Experiment gives Nb2O5 (amorphous) a band gap of 3.4 eV. When N-Nb2O5 (space group C2/m) is calculated with M08-SO, the calculated band gap E_g is 6.29 eV. When C6GeSi5 (space group P3m1) is calculated with PBEsol, the ΔH_f is 0.45 eV per atom. In experiments on MgZnO2 (alloy, P63mc), the band gap is 4.5 eV (film). We ran LDA on MgZnO2 (space group P3m1) and found that its calculated direct band gap is 1.646 eV. When Ba6MgZn2In3 (space group Immm) is calculated with PBEsol, the ΔH_f is -0.28 eV per atom. When Cs2CdSnTeSe3 (space group Cmc21) is calculated with r2SCAN, the hole effective mass m_h* harmonically averaged over directions is 0.667 mₑ and the relative energy E_rel (reference: Cm ordering) is -4.432 meV per atom. When NbMo2S3Se3 (space group P3m1) (uniaxial [1-100] strain of -0.5%) is calculated with r2SCAN-L, the D(E) averaged from about 0.2 eV below to about 0.2 eV above E_F is 0.321 states/eV per atom. We ran r2SCAN on HfTa4Fe (space group C2/m) and found that its mean bond length between the Hf site and its 8 nearest neighbours is 2.913 Å. We ran r2SCAN on Ag2CuPS4 (space group I-42m) and found that its hole effective mass m_h* harmonically averaged over directions is 1.128 mₑ and its median energy of optical transitions is 4.996 eV. When CaAl2 (space group R-3m) is calculated with PBEsol+D3 (remark: doubtful: it relaxed to a cell whose proportions differ from the given one's by over 8%), the D(E) averaged from about 0.2 eV below to about 0.2 eV above E_F is 0.548 states/eV per atom and the Fermi-surface average of v_F is 6.433 10⁵ m/s. We ran MS0 on Nb6Pd3Au (space group Amm2) and found that its ΔH_f is -0.29 eV per atom. When Cd2Hg3S5 (space group R3m) (-1.2% uniaxial strain along [1-100]) is calculated with PBEsol, the total energy per atom referenced to zero strain is 0.544 meV per atom and the σ_uniaxial (tensile > 0) is -0.538 GPa. We ran WC on Hg2PbBi5 (space group Cm) (ε_biax = +2.4% in the (010) plane, all other strains zero) and found that its D(E) averaged from about 0.2 eV below to about 0.2 eV above E_F is 0.485 states/eV per atom. When Zn2Hg2SSe3 (space group P3m1) (+2.4% isotropic strain within the (0001) plane) is calculated with B3PW91, the calculated direct band gap is 1.095 eV. We ran PBEsol on Cs4Pd2Te3Se (space group C2/m) (Cm order with 0% unlike pairs) and found that its ⟨ε_∞⟩ is 7.490 and its long-wavelength index of refraction (isotropic average) is 2.737. When Rh4BiP3S4 (space group P1) (P1 site ordering, fraction of unlike pairs = 42%) is calculated with PET-OMAD-S+D3(BJ) (machine-learned potential), the ΔH_f is -0.76 eV per atom. When BaSn (space group R-3m) is calculated with PET-OMat-S (machine-learned potential), the ΔH_f is -0.34 eV per atom. We ran MACE-MPA-0 (machine-learned potential) on Mo3Pt3Co2 (space group Pmm2) and found that its arithmetic mean of the Voigt and Reuss shear moduli is 74.28 GPa, its Hill-averaged Young's modulus is 202.1 GPa, its ν_VRH is 0.360, its longitudinal sound speed in the polycrystalline material is 4.886 km s⁻¹, its aggregate shear-wave velocity V_S is 2.282 km s⁻¹ and its Debye temperature (elastic) is 314.3 K. When Ti3NbMn4 (space group Fmmm) is calculated with r2SCAN, the ΔH_f is -0.06 eV per atom. When yttrium ruthenate pyrochlore (uniaxial [001] strain of -1.5%) is calculated with PET-OMat-S (machine-learned potential), the total energy per atom referenced to zero strain is 1.954 meV per atom and the σ_uniaxial (tensile > 0) is -3.488 GPa. We ran r2SCAN on Mg2Si2SbPAs2 (space group P1) and found that its CBM effective mass is 0.40 mₑ. We ran PBEsol on BaLuCuS3 (space group Cmcm) and found that its strong-absorption edge at α = 10 × 10⁴ cm⁻¹ is 2.953 eV, its R(589 nm) is 26.15 %, its index of refraction n for 589 nm light is 3.089, its optical extinction coefficient at a wavelength of 589 nm is 0.112, its index of refraction n for 193 nm light is 2.272 and its optical extinction coefficient at a wavelength of 193 nm is 1.667. We ran WC on Pd8Sn3 (space group C2/m) (+1.5% uniaxial strain along [100]) (remark: doubtful: the average over energy may be far from the value at the Fermi level itself, and can even change the other way) and found that its D(E) averaged from about 0.4 eV below to about 0.4 eV above E_F is 0.446 states/eV per atom. When HfZrMo2Si2 (space group Pmn21) is calculated with r2SCAN, the incompressibility is 192 GPa. When B2ClBr5 (space group Pm) (at 4 GPa) is calculated with HSE06+D3, the V/N is 24.1 Å^3/atom. When Sr2PtI (space group P21/m) is calculated with HSE06, the D(E) averaged from about 0.2 eV below to about 0.2 eV above E_F is 0.296 states/eV per atom. When Ca3ZrTi2O9 (space group P-3m1) is calculated with evGW0@r2SCAN, the calculated direct band gap is 4.654 eV. When Sn3Br4I2 (space group P-3m1) (-2% isotropic strain within the (0001) plane) is calculated with r2SCAN+rVV10, the V/N is 35.6 Å^3/atom. When Ta2NbW5 (space group Cmmm) is calculated with WC (remark: doubtful: it includes the strain energy of another functional's geometry), the ΔH_f is -0.09 eV per atom. We ran MACE-MPA-0+D3(BJ) (machine-learned potential) on CdMnSe2 (space group Cm) and found that its arithmetic mean of the Voigt and Reuss shear moduli is 10.58 GPa, its Hill-averaged Young's modulus is 29.39 GPa, its maximum zone-centre phonon frequency ω_max of the modelled cell is 203.0 cm-1, its ν_VRH is 0.389, its longitudinal sound speed in the polycrystalline material is 3.407 km s⁻¹ and its aggregate shear-wave velocity V_S is 1.453 km s⁻¹. As measured, unstrained FeNi (P4/mmm) has a volume of 11.49 Å³/atom (diffraction). We ran PBEsol on L10 FeNi (uniaxial [001] strain of +1.2%) and found that its V/N is 10.8 Å^3/atom. We ran r2SCAN-L on PuRh3 (space group Pm-3m) and found that its Fermi-surface average of v_F is 1.471 10⁵ m/s. When GeSn2Zn3O6 (space group P4mm) (P = 2 GPa) is calculated with rev-vdW-DF2, the calculated direct band gap is 1.920 eV.